When CsAlGeO4 [P21, monoclinic] is calculated with HSE06, the calculated least direct gap is 5.55 eV and the calculated band gap with spin-orbit coupling is 5.55 eV.
We ran r2SCAN on AuI [P3221, trigonal] and found that its calculated least direct gap is 2.88 eV and its calculated band gap with spin-orbit coupling is 2.46 eV.
We ran HSE06 on BeSi4Te [P3m1] and found that its calculated least direct gap is 1.70 eV and its calculated band gap with spin-orbit coupling is 0.91 eV.
We ran HSE06 on Mg2In2Se5 [R3m, rhombohedral] and found that its calculated least direct gap is 1.07 eV.
When KNaAl2Te2S2 [C2/c, monoclinic] is calculated with HSE06, the calculated least direct gap is 3.04 eV and the calculated band gap with spin-orbit coupling is 2.87 eV.
When mullite-type Bi2Fe4O9 is calculated with r²SCAN+U, the calculated least direct gap is 2.61 eV. As measured, Bi2Fe4O9 (Pbam) has a smallest direct gap of 2.8 eV (film, optical).
When Cs2WNBr5 [I4mm, tetragonal] is calculated with HSE06, the calculated least direct gap is 2.13 eV and the density is 4.41 g/cm³.
When LiNdSe2 [R-3m] is calculated with r²SCAN+rVV10 (remark: 4f levels left out), the calculated least direct gap is 2.62 eV.
We ran HSE06 on K3VSe4 [Pnma] and found that its calculated least direct gap is 2.07 eV.
We ran r2SCAN on CsBiO2 [C2/c, monoclinic] and found that its calculated least direct gap is 2.75 eV.
We ran HSE06 on LuInS2 [R-3m] and found that its calculated least direct gap is 2.55 eV.
When KBiO3 [P-31c] is calculated with HSE06, the calculated least direct gap is 2.69 eV and the calculated band gap with spin-orbit coupling is 2.69 eV. In the lab, KBiO3 (phase not stated) shows a band gap of 2.04 eV.
When GeSiAs [C2/m, monoclinic] is calculated with HSE06, the calculated least direct gap is 1.66 eV.
We ran HSE06 on Mg2Be6Te3Se5 [P1, triclinic] and found that its calculated least direct gap is 3.01 eV.
When BeZn2Si3As6 [I-42d, tetragonal] is calculated with HSE06, the calculated least direct gap is 1.71 eV.
When WTe4O5F20 [P-1] is calculated with HSE06, the calculated least direct gap is 5.32 eV and the calculated band gap with spin-orbit coupling is 5.29 eV.
When OsTeS [P213, cubic] is calculated with HSE06, the calculated least direct gap is 1.09 eV.
We ran HSE06 on TlAg3F6 [P21/c, monoclinic] and found that its calculated least direct gap is 1.80 eV.
When SrLaAlSiO6 [F-43m, cubic] is calculated with r2SCAN, the calculated least direct gap is 4.95 eV.
When Ba2Cu2HfS5 [C2/m] is calculated with r2SCAN, the calculated least direct gap is 0.67 eV.
When CdZn3O4 [P21] is calculated with HSE06, the calculated least direct gap is 2.00 eV and the calculated band gap with spin-orbit coupling is 1.99 eV. When CdZn3O4 (alloy, P63mc) is measured, the band gap is 2.46 eV (film, near-band-edge luminescence).
We ran HSE06 on CuZn2AlP8 [P21/c, monoclinic] and found that its calculated least direct gap is 1.11 eV.
We ran HSE06 on La2MgHfO6 [P21/c] and found that its calculated least direct gap is 6.18 eV.
When Cu3TaTeS3 [R3m, rhombohedral] is calculated with HSE06, the calculated least direct gap is 3.12 eV, the calculated band gap with spin-orbit coupling is 2.40 eV, the density is 5.38 g/cm³ and the energy above competing phases is -5 meV/atom.